We ran r2SCAN meta-GGA on GaInHgS4 [I-4] and found that its bulk modulus B is 37 GPa. We ran r2SCAN meta-GGA on SnPd2Lu2 [P4/mbm] and found that its crystallographic density D_x is 10.91 g/cm³, its E_hull (compound itself excluded from the hull) is -8 meV per atom, its atomization energy per atom is 4.96 eV atom⁻¹ and its density of states at the Fermi energy is 0.49 per eV per atom. When Os on Cd's site in CdGa4P4S [R3m] is calculated with the study of a defect in HSE06 (with r²SCAN's lattice and size correction), the donor level below the CBM (HSE06) is 1.47 eV, the defect acceptor ionization energy E_A − E_V calculated with HSE06 is 1.52 eV and the min(E_T − E_V, E_C − E_T) for the deepest defect level in HSE06 is 0.86 eV. When Sn2CuSr [Cmcm] is calculated with r²SCAN+rVV10, the degree of elongation of the equilibrium particle shape is 1.16, the flatness of the crystal's equilibrium form is 1.108, the mean specific surface energy of the Wulff polyhedron is 0.82 J m-2, the formation energy E_f of 5 nm NPs is -0.329 eV atom⁻¹ and the sphericity of the Wulff shape is 0.94. We ran r²SCAN+U on Ba3Mn2O8 [R-3m] and found that its volume per atom is 16 Å3/atom. In experiments on it, the volume is 15.53 Å³/atom (295 K, diffraction). We ran r2SCAN meta-GGA on NiCoMg [Imma] (elements: metals) and found that its E_form of the lowest-energy stoichiometric antisite pair is 0.22 eV. When beta-ZnC2O4 (001) is calculated with r2SCAN meta-GGA, the ionisation energy is 7.7 eV. We ran HSE06 hybrid DFT on α-B and found that its calculated bandgap is 2.1 eV. In the lab, B (β-B, R-3m) shows a band gap of 1.5 eV. When stannite-type SnHgCu2S4 is calculated with r²SCAN+rVV10, the volume per atom is 21 Å3/atom. We ran r2SCAN meta-GGA on InAu5Cu2 [P4/mmm] and found that its crystallographic density D_x is 15.48 g/cm³, its E_hull (compound itself excluded from the hull) is 11 meV per atom, its atomization energy per atom is 3.51 eV atom⁻¹ and its density of states at the Fermi energy is 0.31 per eV per atom. We ran an optimally tuned hybrid (PBE-based, with a spin-orbit correction) on InGaSe2 [P3m1] and found that its min. direct gap minus E_g (optimally tuned hybrid DFT) is 0.79 eV. We ran r2SCAN meta-GGA on magnetite (Fe3O4) and found that its maximum on-site magnetic moment is 3.62 μB, its saturation magnetization is 0.64 T, its abs(P(E_F)) is 100 % and its energy by which FM order is favored over the best competing order is -241 meV per magnetic atom. Measurements on it find an ordered moment of 3.6 μB (single crystal, for Fe, 298 K, B (octahedral) site, possibly 1.2% Ti, room temperature uncertain) and a saturation magnetisation of 0.608 T (magnetite). When pyrochlore Y2Ge2O7 is calculated with r2SCAN meta-GGA, the crystallographic density D_x is 5.91 g/cm³, the E_hull (compound itself excluded from the hull) is -54 meV per atom and the atomization energy per atom is 6.09 eV atom⁻¹. When rhombohedral CuLaO3 is calculated with r²SCAN+rVV10, the calculated bandgap is 0.4 eV. We ran r2SCAN meta-GGA on Ca3SbN (110) [Pm-3m] and found that its ionisation energy is 1.9 eV. We ran r²SCANh on In2CuPSe2 [I-4m2] and found that its volume per atom is 25 Å3/atom. When Ba3BO3P [P63/mmc] is calculated with r2SCAN meta-GGA, the hydrogenic donor ionization energy E_D is 110.9 meV, the effective donor Bohr radius a_D is 4.7 Å and the total (electronic + ionic) dielectric constant ε_0 for screening of a point charge is 14.8. We ran G0W0 from r²SCAN on La2PbSe4 [I-42d] (start: r²SCAN) and found that its minimum direct gap from r²SCAN-based G₀W₀ is 2.59 eV and its r2SCAN-based G0W0 direct–fundamental gap difference is 0.08 eV. Experimentally, La2PbSe4 (I-43d) has a band gap of 1.26 eV (p-type). When TiGe [Pnma] is calculated with r²SCAN+rVV10, the modulus of rigidity is 80 GPa and the E is 202 GPa. We ran r2SCAN meta-GGA on Co2Zr3Sc (001) [Cmme] (remark: on the Zr side of (001), nearest to Zr) and found that its E_FS(H2 dissociation, adjacent fragments, r²SCAN) is -1.87 eV. We ran G0W0 from r²SCAN on olivine Mg2GeO4 and found that its calculated E_g^G₀W₀ is 6.85 eV. Experiment gives Mg2GeO4 (spinel, Fd-3m) an optical gap of 5.1 eV (film, spectroscopic ellipsometry). When a neutral Va_Ag center in Ag3SbSe4 [I-42m] is calculated with r²SCAN+rVV10, the total magnetic moment difference (cell with one vacancy minus perfect cell) is 0.00 μB. When K3SnO3NH2 [P-1] is calculated with r2SCAN meta-GGA, the volume per atom is 16 Å3/atom. We ran HSE06 hybrid DFT on GdSbBr6 [C2] and found that its calculated bandgap is 3.7 eV.